Computed values

Formula & Space group & System & Functional & Remark & Result & measured \\
\hline
AlLiS2 & No. 160 & fixed LiAlSe2 cell & LAK & doubtful & m_h* (harmonic average over directions) 1.190 m0 & - \\
Ag2YP2 & No. 139 & - & DFT-PBE & - & DOS within ~0.2 eV of E_F 0.409 states/eV per atom; intraband plasma frequency ω_p (isotropic average) 5.377 eV; basal-plane Drude plasma energy ħω_p 4.272 eV; c-axis Drude plasma frequency 7.087 eV; product of resistivity and electron mean free path, averaged over directions 12.82 10⁻¹⁶ Ω m²; basal-plane ρλ 18.00 10⁻¹⁶ Ω m² & - \\
Sn2Te3S & Cm & -1.5% biaxial strain in the (010) plane & DFT (LDA) & - & DOS within ~0.4 eV of E_F 0.461 states/eV per atom & - \\
HfSiO4 & No. 109 & - & DFT-PBEsol & without LO-TO splitting & maximum zone-center phonon frequency (no LO-TO splitting) 893 1/cm & HfSiO4 (I41/amd): highest zone-centre phonon = 1018 cm⁻¹ (Raman spectroscopy) \\
VScSiGe & No. 26 & (100) biaxial strain, ε = -1.6% & DFT-PBEsol & - & d_max from Sc to its first coordination shell 2.805 angstrom; ε_⊥ (normal to the (100) plane) 1.443 % & - \\
h-BN & P63/mmc & -1% uniaxial strain along [11-20] & GW (G₀W₀@PBEsol) & - & calculated smallest direct gap 5.155 eV & BN (hexagonal (h-BN), P63/mmc): smallest direct gap = 6.45 eV (film, doped, 300 K, photocurrent excitation spectroscopy) \\
HgZnCd4Te6 & No. 6 & uniaxial strain ∥ [010]: +2.25% & DFT-PBEsol & - & electron effective mass 0.04 m0 & - \\
BaGeO3 & No. 155 & - & PBE+D3 & - & electron effective mass 0.38 m0 & - \\
FeGaO3 & No. 155 & - & DFT-PBE & not the ground state & largest single-site spin moment (m_max) 4.033 Bohr magnetons & FeGaO3 (Pc2_1n, Pna21): ordered moment = 4.5 μB (for Fe, Fe2 site) \\
TiHfSr3O7 & No. 107 & (110) biaxial strain, ε = -2% & DFT-PBEsol & - & average volume per atom 13.3 Å³/atom & - \\
SiSn & P63mc & - & WC & - & lowest optical-branch frequency at the BZ center (negative for an imaginary mode) 43.45 1/cm & - \\
Hg5SSe2Te2 & No. 44 & - & Stillinger-Weber (force field) & - & isotropic shear modulus μ (Hill approximation) 16.68 GPa; E_Hill 44.95 GPa; Poisson's ratio (Hill) 0.348; polycrystalline longitudinal sound velocity 2.964 km s⁻¹; polycrystalline transverse sound velocity 1.433 km s⁻¹; Debye temperature from elastic constants 155.0 K & - \\
Ag & - & - & MACE-MPA-0 (machine-learned potential) & - & polycrystalline longitudinal sound velocity 3.437 km s⁻¹; polycrystalline transverse sound velocity 1.624 km s⁻¹; Debye temperature from elastic constants 207.6 K & longitudinal speed of sound = 3.6 km/s (isotropic), transverse speed of sound = 1610 m/s (298 K), Debye temperature = 225 K (bulk) \\
Al4TeSeS2 & No. 156 & uniaxial strain ∥ [11-20]: +3% & r2SCAN+D4 & - & m_h* (harmonic average over directions) 0.308 m0 & - \\
BiLi6KO6 & No. 166 & uniaxial [1-100] strain of +1.5%, laterally clamped & DFT-PBE & - & static dielectric constant κ 11.2 & - \\
Sn4S2SeTe & No. 12 & (100) biaxial strain, ε = +0.5% & DFT (r2SCAN) & - & d_max from Te to its first coordination shell 3.136 angstrom; ε_⊥ (normal to the (100) plane) -0.530 % & - \\
Ti8C5 & No. 166 & (0001) biaxial strain, ε = -1.2% & RPBE & - & DOS within ~0.4 eV of E_F 0.506 states/eV per atom & - \\
SnSi3CGe3 & No. 8 & uniaxial strain ∥ [100]: -1% & DFT-PBEsol & - & cell length a 7.586 angstrom; b-axis lattice constant 7.600 angstrom; c lattice constant 6.483 angstrom; calculated density 4.686 g/cm³; mean nearest-neighbour (NN) spacing 2.134 angstrom; minimum first-shell distance around Sn 2.245 angstrom & - \\
CdZn3S4 & P3m1 & - & DFT-PBEsol & - & lowest optical-branch frequency at the BZ center (negative for an imaginary mode) 41.34 1/cm & - \\
Sn2CGe & No. 156 & - & DFT (LDA) & - & DOS within ~0.2 eV of E_F 0.158 states/eV per atom & - \\
InGaNAs & P3m1 & - & DFT-PBE & - & formation energy from the elements 0.22 eV/atom & - \\
InGaAlAs3 & Cm & - & PET-OMat-S+D3(BJ) (machine-learned potential) & - & Debye temperature from elastic constants 292.5 K & - \\
V3YO6 & No. 146 & - & RPBE & - & total DOS at the Fermi energy 0.619 states/eV per atom; spin polarization ratio near the Fermi energy 100 %; largest single-site spin moment (m_max) 1.856 Bohr magnetons & - \\
wurtzite MgO & - & (0001) plane strained biaxially by +2.25%, remaining dimensions unchanged & GW (G₀W₀@PBE) & - & calculated bandgap 5.17 eV & unstrained MgO (NaCl type, Fm-3m): band gap = 8.0 eV \\
chalcopyrite BeGeP2 & - & uniaxial strain ∥ [001]: +3% & RPBE & - & average volume per atom 18.4 Å³/atom & - \\
AlTi & No. 187 & (0001) biaxial strain, ε = +2% & DFT-PBEsol & - & average volume per atom 16.7 Å³/atom & - \\
Ga3InTe2Se2 & No. 156 & - & vdW-DF-cx & - & isotropic shear modulus μ (Hill approximation) 14.43 GPa; E_Hill 36.63 GPa; elastic stiffness c11 73.73 GPa; elastic stiffness c12 22.90 GPa; elastic stiffness c13 10.10 GPa & - \\
MgLa2O4 & I4/mmm & +0.75% shear strain between [110] and [001] & DFT-PBEsol & doubtful & m_h* (harmonic average over directions) 1.754 m0 & - \\
ZrPtS2Se2 & - & sheet, +0.75% uniaxial strain in its plane, at right angles to a shortest lattice vector & DFT-PBE & doubtful & electron effective mass 0.49 m0 & - \\
Pb3Ge5 & No. 156 & - & PET-OMat-S (machine-learned potential) & doubtful: it relaxed to a cell whose proportions differ from the given one's by over 8% & elastic stiffness c44 12.63 GPa & - \\
CoRu7 & No. 47 & - & DFT-PBE & - & DOS within ~0.2 eV of E_F 1.199 states/eV per atom; spin polarization ratio near the Fermi energy -5.63 %; largest single-site spin moment (m_max) 1.014 Bohr magnetons & - \\
Ge2Sc2Te5 & No. 164 & - & HSEsol & - & calculated smallest direct gap 1.117 eV & - \\